Computed values

BaEr2ZnO5 (space group Pnma) by HSEsol -> volume 13.1 Å³/atom; vs observed: volume 13.72 Å³/atom (diffraction)
cubic La2O3 (space group Ia-3) by revPBE -> volume 18.9 Å³/atom; vs observed: volume 18.62 Å³/atom (diffraction)
Hf2Au (space group I4/mmm, no. 139) by HSE06+D3 -> volume 19.6 Å³/atom; vs observed: volume 20.19 Å³/atom (diffraction)
MgCu2-type TmPt2 by B3LYP -> volume 19.0 Å³/atom; vs observed: volume 17.97 Å³/atom (diffraction)
tetradymite-type Sb2Te2Se (space group R-3m) by DFT (LDA) -> volume 29.0 Å³/atom; vs observed: volume 30.32 Å³/atom (302 K, diffraction)
matlockite-type BiOBr by r2SCAN+D3 -> volume 21.0 Å³/atom; vs observed: volume 20.64 Å³/atom (diffraction)
Fe2B2O5 (space group P-1, no. 2) by DFT-PBEsol -> volume 9.4 Å³/atom
rhombohedral Bi2Te3 by r2SCAN+D4 -> volume 35.4 Å³/atom; vs observed: volume 33.95 Å³/atom (diffraction)
CsTbCdSe3 (space group Cmcm, no. 63) by PBE0 -> volume 32.4 Å³/atom; vs observed: volume 31.23 Å³/atom (153 K, diffraction)
Mo (space group Im-3m) by PBEsol, at 300 K with vibrations, on the crystal relaxed again in that -> volume 15.4 Å³/atom; vs observed: volume 15.59 Å³/atom (diffraction)
Ti4O7 (space group P-1, no. 2) by r2SCAN+rVV10 -> volume 10.5 Å³/atom; vs observed: volume 10.59 Å³/atom (diffraction)
zinc-blende ZnSe (space group F-43m) by MACE-MPA-0 (a learned potential that was trained on PBE), at its own relaxed structure and not DFT's -> volume 23.7 Å³/atom; vs observed: volume 22.55 Å³/atom (diffraction)
rutile-type NiF2 by DFT-HSE06 -> volume 11.2 Å³/atom; vs observed: volume 11.12 Å³/atom (diffraction)
Pt2Si (space group I4/mmm, no. 139) by vdW-DF-cx -> volume 15.4 Å³/atom; vs observed: volume 15.49 Å³/atom (diffraction)
Sm2Mn3Sb4S12 (space group C2/m, no. 12) by BEEF-vdW -> volume 22.9 Å³/atom; vs observed: volume 22.05 Å³/atom (293 K, diffraction)
α-Bi2O3 (space group P21/c) by rVV10 -> volume 17.1 Å³/atom; vs observed: volume 16.51 Å³/atom (diffraction)
malayaite (CaSnSiO5) by HSEsol -> volume 12.0 Å³/atom; vs observed: volume 12.16 Å³/atom (diffraction)
Fe2BP3O12 (space group P63/m, no. 176) by rVV10 -> volume 11.8 Å³/atom; vs observed: volume 11.52 Å³/atom (293 K, diffraction)
MnP-type NiSi (space group Pnma) by BEEF-vdW -> volume 12.3 Å³/atom; vs observed: volume 12.09 Å³/atom (diffraction)
Sc5Si3 (space group P63/mcm) by BEEF-vdW -> volume 19.5 Å³/atom
hexagonal La2O2S (space group P-3m1, no. 164) by vdW-DF-cx -> volume 19.3 Å³/atom; vs observed: volume 19.70 Å³/atom (diffraction)
xenotime-type ScPO4 by optB88-vdW -> volume 10.6 Å³/atom; vs observed: volume 10.50 Å³/atom (diffraction)
AgInTe2 (space group I-42d, no. 122) by DFT-r2SCAN -> volume 34.1 Å³/atom; vs observed: volume 33.02 Å³/atom (diffraction)
DyVO4 (space group I41/amd, no. 141) by r2SCAN+rVV10 -> volume 13.1 Å³/atom; vs observed: volume 13.34 Å³/atom (diffraction)
Y2Fe14B (space group P42/mnm, no. 136) by RPBE -> volume 13.8 Å³/atom; vs observed: volume 13.54 Å³/atom (diffraction)
C14 YOs2 (space group P63/mmc, no. 194) by r2SCAN+D3 -> volume 17.7 Å³/atom
CdCl2-type NiCl2 (space group R-3m) by r2SCAN+D3 -> volume 19.7 Å³/atom; vs observed: volume 20.31 Å³/atom (diffraction)
Bi2Fe4O9 (space group Pbam, no. 55) by revPBE -> volume 14.4 Å³/atom; vs observed: volume 13.34 Å³/atom (diffraction)
YGa2 (space group P6/mmm, no. 191) by PET-OMATPES (a learned potential that was trained on r2SCAN), at its own relaxed structure and not DFT's -> volume 20.8 Å³/atom; vs observed: volume 21.05 Å³/atom (diffraction)
inverse spinel CoFe2O4 (space group Imma, no. 74) by r2SCAN+U -> volume 10.6 Å³/atom
antifluorite Mg2Pb by DFT-PBEsol -> volume 26.6 Å³/atom; vs observed: volume 26.38 Å³/atom (293 K, diffraction)
K2NiF4-type Sr2RuO4 by r2SCANh -> volume 13.6 Å³/atom; vs observed: volume 13.60 Å³/atom (diffraction)